DFT results

- GaW₂C (R3m), biaxial ε_∥ = -1.2%, (0001) plane: r2SCAN cell parameter a 2.959 Å, unit cell dimension c 20.58 Å, density 14.35 g/cm3, mean nearest-neighbor separation 2.287 Å, d_min(Ga–first shell) 2.733 Å, first-shell Ga bond distance (max.) 2.959 Å
- Al₂NP (P3m1), biaxial ε_∥ = -0.5%, (0001) plane: r2SCAN cell parameter a 3.464 Å, unit cell dimension c 11.44 Å, density 2.764 g/cm3, mean nearest-neighbor separation 2.036 Å, d_min(Al–first shell) 1.868 Å, first-shell Al bond distance (max.) 2.354 Å
- HfSeH₂ (R3̄m), biaxial ε_∥ = -3%, (0001) plane: HSE06+D3 cell parameter a 3.352 Å, unit cell dimension c 29.66 Å, density 8.957 g/cm3, mean nearest-neighbor separation 2.146 Å, d_min(Se–first shell) 2.611 Å, first-shell Se bond distance (max.) 2.824 Å
- Zn₂Cd₂S₃Se (P3m1): r2SCAN cell parameter a 4.003 Å, unit cell dimension c 13.35 Å, density 4.757 g/cm3, mean nearest-neighbor separation 2.420 Å
- ferroelectric lithium tantalate, -1.5% strain applied along the [0001] axis: r2SCAN cell parameter a 5.159 Å, unit cell dimension c 13.59 Å, density 7.500 g/cm3, mean nearest-neighbor separation 1.937 Å, d_min(Ta–first shell) 1.912 Å, first-shell Ta bond distance (max.) 2.063 Å [expt.: unstrained LiTaO3 (R3c): a = 5.153, c = 13.767 Å (powder XRD); unstrained LiTaO3 (trigonal, R3c): density = 7.45 g/cm³ (single crystal, 298 K)]
- Ga₄TeS₃ (P3m1), biaxial ε_∥ = -0.75%, (0001) plane: r²SCAN+D3(BJ) cell parameter a 3.683 Å, density 4.458 g/cm3, mean nearest-neighbor separation 2.391 Å, d_min(Ga–first shell) 2.355 Å, first-shell Ga bond distance (max.) 2.563 Å, strain component in the direction normal to (0001) 0.406 %
- Al₂Pd (Fm3̄m): r2SCAN cell parameter a 5.903 Å, density 5.179 g/cm3, mean nearest-neighbor separation 2.556 Å, mean separation ⟨d⟩ between aluminum and its 4 closest neighbors 2.556 Å
- Hg₂Cd₂SeS₂Te (Pm), +1% strain applied along the [010] axis: r2SCAN cell parameter a 7.065 Å, unit-cell parameter b 4.386 Å, unit cell dimension c 7.452 Å, density 6.447 g/cm3, mean nearest-neighbor separation 2.613 Å, d_min(Te–first shell) 2.790 Å
- NiHf₄Si (I422): r2SCAN cell parameter a 6.426 Å, unit cell dimension c 5.301 Å, density 12.15 g/cm3, mean nearest-neighbor separation 2.718 Å
- Co₂LaBGe (I4mm): r2SCAN cell parameter a 3.725 Å, unit cell dimension c 11.00 Å, density 7.400 g/cm3, mean nearest-neighbor separation 2.272 Å
- Al₂PSb (R3m), biaxial ε_∥ = +1.2%, (0001) plane: r2SCAN cell parameter a 4.162 Å, unit cell dimension c 20.16 Å, density 3.404 g/cm3, mean nearest-neighbor separation 2.462 Å, d_min(Sb–first shell) 2.607 Å, first-shell Sb bond distance (max.) 2.664 Å
- Cu₂AgFrSe₂ (C2/m), biaxial ε_∥ = -2%, (010) plane: r2SCAN cell parameter a 9.733 Å, unit-cell parameter b 5.436 Å, unit cell dimension c 7.138 Å, density 5.418 g/cm3, mean nearest-neighbor separation 2.542 Å, d_min(Se–first shell) 2.277 Å
- Zn₂HgCdTe₄ (Cm), +1% strain applied along the [100] axis: HSE06 cell parameter a 15.02 Å, unit-cell parameter b 4.476 Å, unit cell dimension c 7.775 Å, density 6.157 g/cm3, mean nearest-neighbor separation 2.711 Å, d_min(Cd–first shell) 2.819 Å
- Mo₄Ta (I4/mmm): r2SCAN cell parameter a 3.173 Å, unit cell dimension c 15.96 Å, density 11.68 g/cm3, mean nearest-neighbor separation 2.730 Å
- HfZr2 (P6/mmm), -1% biaxial strain in the (0001) plane: r2SCAN cell parameter a 4.959 Å, unit cell dimension c 3.139 Å, density 8.966 g/cm3, mean nearest-neighbor separation 2.955 Å, d_min(Zr–first shell) 2.863 Å, first-shell Zr bond distance (max.) 3.265 Å
- indium monoselenide (Pnnm): r2SCAN cell parameter a 4.867 Å, unit-cell parameter b 11.02 Å, unit cell dimension c 4.137 Å, density 5.803 g/cm3, mean nearest-neighbor separation 2.647 Å [expt.: InSe (phase not stated): density = 5560 kg/m³]